Task: estimate the r²SCAN+D3(BJ) result for tetradymite-type Bi2Se2Te.
Answer: calculated electronic band gap 0.99 eV
Measurements on Bi2Se2Te (alloy, R-3m) find a band gap of 0.25 eV (ARPES at 10-80 K).

Q: What does SOGGA give for Pb4Mg3S7 [R-3m]?
A: The calculated electronic band gap is 0.00 eV.

Task: estimate the PBEsol+DMFT result for wolframite nickel(II) tungstate (+3% [010] uniaxial strain).
Answer: maximum dynamically screened moment of a d shell in the paramagnetic state 1.857 Bohr magnetons and largest instantaneous d-shell magnetic moment 1.900 Bohr magnetons

Q: What does DFT-HSE06 give for Fe13Ge3 [Pm-3m]?
A: The net magnetic moment μ is 2.21 Bohr magnetons per atom.

Task: estimate the MACE-MPA-0 (machine-learned potential) result for Ir2RuCr [P4/mmm] (using the NbRuIr2 cell parameters).
Answer: C44 175.5 GPa, Poisson's ratio (Hill) 0.171, longitudinal wave velocity of the polycrystalline aggregate 5.261 km s⁻¹, S-wave velocity of the polycrystalline material 3.315 km s⁻¹ and ΘD (elastic) 438.8 K

Q: What does DFT-r2SCAN give for Mg3TiRh4 [P4/mmm]?
A: The density of electronic states g(E) within roughly 0.2 eV on either side of the Fermi level is 0.363 states/eV per atom.

Q: What does PET-OMat-S (machine-learned potential) give for Ni3PtCo2Fe4 [Amm2] (remark: without LO-TO splitting)?
A: The maximum zone-center phonon frequency (no LO-TO splitting) is 274 cm^-1.

Task: estimate the MACE-MPA-0 (machine-learned potential) result for MoCoPt2 [P4/mmm].
Answer: average volume per atom 14.4 Å³/atom

Q: What does PET-MAD-S 1.6 (machine-learned potential) give for Cd4CsN2As [P4/mmm]?
A: The C44 is 2.94 GPa and the Poisson's ratio (Hill) is 0.345.

Task: estimate the PET-OMat-S (machine-learned potential) result for W2MoC [Cmcm].
Answer: average volume per atom 13.1 Å³/atom

Task: estimate the GW (G₀W₀@r²SCAN) result for Al3Ga3Sb2PAs3 [Cm] (+1.5% [100] uniaxial strain).
Answer: calculated Eg^dir 1.875 eV

Task: estimate the DFT-r2SCAN result for C7H6N2 [P21] (at 1 gigapascals) (remark: doubtful).
Answer: hole effective mass mh* harmonically averaged over directions 5.324 mₑ

Q: What does DFT-PBEsol give for rock-salt barium sulphide [Fm-3m] (remark: without LO-TO splitting)?
A: The maximum zone-center phonon frequency (no LO-TO splitting) is 147 cm^-1.
As measured, it has a highest zone-centre phonon of 150 cm⁻¹ (infrared reflection TO mode).

Q: What does DFT-r2SCAN give for RhTa [Cmmm] (remark: doubtful: the average over energy may be far from the value at the Fermi level itself, and can even change the other way)?
A: The density of electronic states g(E) within roughly 0.2 eV on either side of the Fermi level is 0.771 states/eV per atom.

Q: What does EV93 give for Mg5PbSe4Te2 [P3m1]?
A: The me* is 1.00 mₑ.

Task: estimate the DFT-PBEsol result for Ti2LaKO6 [Amm2] (starting from the monoclinic Cm structure).
Answer: crystal density 5.207 g/cm³, mean NN distance 2.085 Å, a-axis length 7.805 Å, b 5.496 Å, c lattice constant 5.496 Å and shortest Ti nearest-neighbor distance 1.903 Å

Q: What does DFT-r2SCAN give for ScPb2TaO6 [P4/mcc]?
A: The formation energy per atom is -2.60 eV/atom.

Q: What does DFT (LDA) give for Ti2MnPd2CoAl2 [P-4m2] (remark: doubtful: it includes the strain energy of another functional's geometry)?
A: The formation energy per atom is -0.61 eV/atom.

Task: estimate the DFT-r2SCAN result for NiFe7 [Pmmm] (-0.75% isotropic strain within the (001) plane).
Answer: average volume per atom 11.5 Å³/atom

Q: What does DFT-r2SCAN give for BaLuTe2Cl [P4/mmm]?
A: The me* is 0.27 mₑ.

Task: estimate the PET-OMAD-S (machine-learned potential) result for GaLiLa [P63/mmc].
Answer: B0 42 GPa

Task: estimate the DFT-PBEsol result for Sr2NiWO6 [I4/m] (-2% uniaxial strain along [001]).
Answer: average volume per atom 12.0 Å³/atom
Experimentally, unstrained Sr2NiWO6 (I4/m) has a volume of 12.22 Å³/atom (diffraction).

Q: What does HSE06+D3 give for SiSSe [I-4m2]?
A: The energy relative to the ordered Pmm2 structure is 0.123 meV per atom.

Task: estimate the EV93 result for a two-dimensional crystal of LaI3 (lanthanum triiodide).
Answer: hole effective mass mh* harmonically averaged over directions 0.497 mₑ